{"compound": "tungsten tetraboride (WB4)", "space_group": "P6_3/mmc, hexagonal", "method": "DFT-PBE", "bulk modulus B [GPa]": 295, "measured": "WB4 (hexagonal hP10, P63/mmc): bulk modulus = 262.5 GPa (single crystal, 295 K, single-crystal X-ray diffraction under pressure to 54 GPa)"}
{"compound": "Pb3K5As3", "space_group": "Pnma, orthorhombic", "method": "r²SCAN+rVV10", "V/N [Å³ per atom]": 34.9}
{"compound": "AgInF4", "space_group": "I41/a", "method": "hybrid DFT (HSE06)", "calculated minimum direct band gap [eV]": 2.55}
{"compound": "HfOCl2", "space_group": "P2_1/m, monoclinic", "method": "r²SCAN+rVV10", "V/N [Å³ per atom]": 20.3}
{"compound": "Be4CrV", "space_group": "F-43m, cubic", "method": "DFT (r2SCAN)", "heat of formation [eV/atom]": -0.25}
{"compound": "Al3BC", "space_group": "P6_3/mmc, hexagonal", "method": "DFT-PBE", "rigidity modulus [GPa]": 128, "modulus of elasticity [GPa]": 296}
{"compound": "ReFe2Ba3O9", "space_group": "P6_3/mmc, hexagonal", "method": "DFT (r2SCAN)", "remark": "the magnetic order is undecided", "site magnetic moment (max.) [Bohr magnetons]": 3.76, "spontaneous magnetization [T]": 0.00, "Fermi-level spin polarization magnitude [%]": 0.0, "E(lowest non-FM order) − E(FM) [meV per magnetic atom]": -1}
{"compound": "kyawthuite (BiSbO4)", "space_group": "C2/c", "method": "r²SCANh", "net magnetic moment μ [μ_B/atom]": 0.00}
{"compound": "Fe8N7", "space_group": "R3m, rhombohedral", "method": "DFT (r2SCAN)", "V/N [Å³ per atom]": 10.8}
{"compound": "NbLiN2", "space_group": "P2_1/m, monoclinic", "method": "r²SCAN+rVV10", "formation energy with respect to competing phases [meV/atom]": 28}
{"compound": "SnBiNa3O5", "space_group": "C2/m, monoclinic", "method": "hybrid DFT (HSE06)", "calculated minimum direct band gap [eV]": 3.79}
{"compound": "Sr4ThRu3O12", "space_group": "P21/c", "method": "DFT (r2SCAN)", "calculated density [g/cm³]": 6.66, "formation energy with respect to competing phases [meV/atom]": 111, "cohesive energy [eV/atom]": 5.68}
{"compound": "anti-K2NiF4-type Bi2Ca4O", "method": "DFT (r2SCAN)", "net magnetic moment μ [μ_B/atom]": 0.00}
{"compound": "InNiCl3", "space_group": "Pm-3m, cubic", "method": "r²SCAN+U+rVV10", "net magnetic moment μ [μ_B/atom]": 0.00}
{"compound": "radium azide (Ra(N3)2)", "space_group": "I422, tetragonal", "method": "a fit to the RPA's screening (on r²SCAN's bands)", "screening wave vector [Å⁻¹]": 1.30}
{"compound": "CoCuSrF7", "space_group": "C2/c, monoclinic", "method": "DFT (r2SCAN)", "maximum altermagnetic spin splitting [eV]": 0.31, "average altermagnetic spin splitting [eV]": 0.073, "stabilization energy of the best altermagnetic state over the best non-altermagnetic state [meV per magnetic atom]": 19.9}
{"compound": "CrYN2", "space_group": "R-3m, rhombohedral", "method": "r²SCAN+rVV10", "calculated density [g/cm³]": 6.17, "cohesive energy [eV/atom]": 5.80}
{"compound": "ZrBeB6", "space_group": "Fm-3m", "method": "DFT-PBE", "net magnetic moment μ [μ_B/atom]": 0.00}
{"compound": "Cd3Y", "space_group": "Fm-3m, cubic", "method": "DFT (r2SCAN)", "rigidity modulus [GPa]": 26, "modulus of elasticity [GPa]": 68}
{"compound": "RbLiCaTe2", "space_group": "I-4m2", "method": "DFT (r2SCAN)", "net magnetic moment μ [μ_B/atom]": 0.00}
{"compound": "ScHgKO3", "space_group": "P-1, triclinic", "method": "DFT (r2SCAN)", "calculated density [g/cm³]": 5.86, "formation energy with respect to competing phases [meV/atom]": 19, "cohesive energy [eV/atom]": 4.47}
{"compound": "La5Sb2As2Te", "space_group": "P63/mmc", "method": "DFT (r2SCAN)", "heat of formation [eV/atom]": -1.73}
{"compound": "Cr3B", "space_group": "Pm-3n, cubic", "method": "DFT (r2SCAN)", "calculated density [g/cm³]": 7.11, "formation energy with respect to competing phases [meV/atom]": 267, "cohesive energy [eV/atom]": 4.11, "D(E_F) [per eV per atom]": 0.50}
{"compound": "Zn3Rh6Gd", "space_group": "P6/mmm, hexagonal", "method": "DFT (r2SCAN)", "calculated density [g/cm³]": 10.06, "formation energy with respect to competing phases [meV/atom]": 225, "cohesive energy [eV/atom]": 4.37, "D(E_F) [per eV per atom]": 0.69}